{"formula": "SbBr3", "sg": "#2", "case": "at 1 GPa", "xc": "HSE06+D3(BJ)", "remark": "without LO-TO splitting", "top optical phonon [cm⁻¹]": 231}
{"formula": "Ti3Ru2CoAl3", "sg": "#189", "xc": "mBEEF", "volume [Å³ per atom]": 14}
{"formula": "tetragonal scheelite BiVO4", "sg": "I41/a", "xc": "SevenNet-0 (machine-learned potential)", "remark": "without LO-TO splitting", "top optical phonon [cm⁻¹]": 753, "measured": "BiVO4 (C2/c): highest zone-centre phonon 831 cm⁻¹ (295 K, Raman scattering)"}
{"formula": "ScTaN2O", "sg": "#26", "xc": "HLE17", "mean electron mass [electron masses]": 0.86}
{"formula": "HfZrN2O", "sg": "#107", "xc": "DFT (LDA)", "calculated band gap [eV]": 1.6}
{"formula": "K2TlAsCl6", "sg": "#146", "case": "+1.6% (11-20) biaxial strain", "xc": "DFT (LDA)", "remark": "doubtful: the cells may differ in a second way, such as a distortion that only some of them made, so their differences needn't come from the stated change", "calculated smallest direct gap [eV]": 2.362}
{"formula": "Ti3Ru4Al", "sg": "R-3m", "xc": "DFT-PBEsol", "resistivity at 300 K [μΩ cm]": 15}
{"formula": "MgCd3SeTe3", "sg": "#156", "case": "uniaxial strain ∥ [11-20]: -1.5%", "xc": "DFT-PBEsol", "lowest optical phonon at the zone centre (negative if imaginary) [cm⁻¹]": 23.30}